At the DFT-r2SCAN level, tetragonal Eu$_4$Zn$_7$CuGa$_8$ [No. 121] (remark: not the ground state; doubtful) shows a N(E) within ~0.4 eV of E$_F$ of 1.342 states/eV per atom.

According to BEEF-vdW, the tetragonal Ti$_2$Ni (101) surface [No. 140] (13.2 Å film) has a N(E) within ~0.2 eV of E$_F$ of 1.494 states/eV per atom.

At the DFT-HSE06 level, the tetragonal ordered MgS$_{0.8}$Se$_{0.2}$ (100) surface [No. 139] (5.6 Å film) shows a VBM depth below vacuum of 4.49 eV.

According to DFT-HSE06, a neutral Si vacancy (site 7 of 7) in GeSi7 [Pmn21] (32-atom cell) has a calculated energy gap between occupied and unoccupied states of 0.000 eV.

According to DFT-r2SCAN, orthorhombic Ni$_7$Li$_3$Cu$_2$ [No. 25] has a formation energy from the elements of 0.03 eV atom⁻¹.

According to DFT-PBEsol, In at the Ru position (In$_{Ru}$) in tetragonal Ca$_2$Ru$_2$O$_7$ [No. 141] (1 in 8) has a N(E) within ~0.4 eV of E$_F$ of 0.678 states/eV per atom.

At the DFT-PBEsol level, a neutral Pd-site vacancy (V$_{Pd}$) (next to 8 Pd and 4 Zn) in orthorhombic Pd$_8$Zn$_2$As [No. 71] (33-atom cell, from the pure elements) shows a defect formation energy of 0.85 eV.

At the DFT-HSE06 level, the tetragonal LuFe$_2$Si$_2$ (100) surface [No. 139] (7.7 Å film) (remark: doubtful: it includes the strain energy of another functional's geometry) shows a surface energy γ of 0.95 J/m².

At the DFT-r2SCAN level, orthorhombic InAlBP$_3$ [No. 44] (remark: without LO-TO splitting) shows a highest phonon wavenumber at q = 0 (without LO–TO splitting) of 630 1/cm.

According to DFT-PBEsol, orthorhombic InGeI$_3$ [No. 63] (remark: without LO-TO splitting) has a highest phonon wavenumber at q = 0 (without LO–TO splitting) of 140 1/cm.

According to DFT-PBEsol, Hf at the Nb position (Hf$_{Nb}$) in Heusler NbNi$_2$Ga [No. 225] (1 in 8) has a N(E) within ~0.4 eV of E$_F$ of 0.668 states/eV per atom.

At the DFT-r2SCAN level, a neutral Ga-site vacancy (V$_{Ga}$) in tetragonal Fe$_7$Ga [No. 139] (32-atom cell) shows a N(E) within ~0.4 eV of E$_F$ of 0.634 states/eV per atom, a spin polarization P close to the Fermi level of -51.43 %, a net spin magnetization integrated over the cell of 72.95 μB and a largest on-site spin moment of 2.858 μB.

At the HISS level, the μ-Ta$_6$Ni$_7$ (10$\bar{1}$1) surface (4.1 Å film) shows a calculated electronic band gap of 0.00 eV.

At the DFT-PBEsol level, Br substituting for O (next to 1 Sn and 2 Ti) in Sn2TiO4 [P42/mbc] (1 in 16) (remark: doubtful: the cell isn't fully relaxed) shows a calculated maximum bandgap in the neighbourhood of the Fermi energy of 0.820 eV and a calculated energy gap between occupied and unoccupied states of 0.000 eV. When undoped Sn2TiO4 (P42/mbc) is measured, the band gap is 1.5 eV (powder, surface photovoltage spectroscopy).

According to DFT-r2SCAN, Zn at the Ag position (Zn$_{Ag}$) in hexagonal Ag$_2$V$_3$S$_6$Te [No. 189] (1 in 6) has a substitutional energy of -0.21 eV.

At the DFT-r2SCAN level, C at the N position (C$_{N}$) in orthorhombic Ti$_4$N [No. 65] (1 in 6) shows a N(E) within ~0.4 eV of E$_F$ of 0.791 states/eV per atom.